First-principles data

triclinic Ag$_{3}$Te$_{6}$BrCl$_{2}$ in P1 / PET-OMat-S (machine-learned potential) / E$_{f}$ -0.3 eV per atom
TaSn2PtTe8 in P3m1 / rev-vdW-DF2 / E$_{f}$ -0.2 eV per atom
tetragonal PtCo in P4/nmm / PBEsol (remark: doubtful) / magnetocrystalline anisotropy energy (positive for an easy axis) 0.510 meV per atom / MCA energy density (+ easy axis, − easy plane) 6.349 MJ/m³ [measured: PtCo (phase not stated): magnetic anisotropy constant = 4.9 MJ/m³ (K1)]
AgZnBi in C2/m, +1.2% biaxial strain in the (010) plane / LDA / computed band gap E$_{g}$ 0.0 eV
orthorhombic CoScSiC in Pmc2$_{1}$ / r2SCAN / D$_{calc}$ 4.394 g/cc / average distance from each atom to its closest neighbor 1.983 Å / unit cell dimension a 3.500 Å / lattice parameter b 5.180 Å / c-axis lattice parameter 18.01 Å / average distance from the Si site to its first coordination shell 1.820 Å
tetragonal SnZrHf$_{2}$O$_{8}$ in P$\bar{4}$2m / TPSS / median optical transition energy E$_{med}$ 8.412 eV
monoclinic CoFe$_{2}$Cu$_{3}$ in Pm, 6 GPa / PBEsol / mean atomic volume 11 Å3/atom
SrAuAs in P-6m2, -1.2% biaxial strain in the (0001) plane / r2SCAN / N(E) within ~0.2 eV of E$_{F}$ 0.228 states/eV per atom / average Fermi velocity 3.884 10⁵ m/s / energy difference ΔE with respect to the unstrained lattice 4.342 meV per atom / ⟨σ$_{∥}$⟩ (tension positive) -2.333 GPa
InCuAl2O4 in P-6m2 / LAK (remark: doubtful: it includes the strain energy of another functional's geometry) / E$_{f}$ -2.4 eV per atom
ordered Hf$_{0.8}$Zr$_{0.2}$Se$_{2}$, nanosheet, biaxial in-plane strain ε = +0.75% / HSE06 / computed band gap E$_{g}$ 1.5 eV
MnAu8Cu2 in C2/m, +1.5% biaxial strain in the (100) plane / PBEsol / N(E) within ~0.4 eV of E$_{F}$ 0.324 states/eV per atom / DOS spin polarization near E$_{F}$ -7.93 % / largest local magnetic moment (spin contribution) 4.026 μ_B / energy difference ΔE with respect to the unstrained lattice 2.297 meV per atom / ⟨σ$_{∥}$⟩ (tension positive) 1.498 GPa
Ta2AsP in Imm2, Imm2 order with 33% unlike pairs / LDA / N(E) within ~0.4 eV of E$_{F}$ 0.211 states/eV per atom
tetragonal Cu$_{3}$PdMg$_{4}$ in P4/mmm / LDA / mean atomic volume 14 Å3/atom
cubic CuTi$_{3}$ in Pm$\bar{3}$m, under biaxial strain of +1% in the (110) plane / LDA / mean atomic volume 15 Å3/atom [measured: unstrained CuTi3 (P4/mmm): volume = 15.53 Å³/atom (diffraction)]
Zr2N2Te in P-3m1, +0.75% uniaxial strain along [11-20] / MACE-MPA-0 (machine-learned potential) / energy difference ΔE with respect to the unstrained lattice 0.472 meV per atom / uniaxial stress (+ tensile, − compressive) 1.194 GPa
monoclinic C$_{2}$I$_{4}$O$_{2}$Pt$_{2}$ in C2/c / HSE06+D3 / mean atomic volume 31 Å3/atom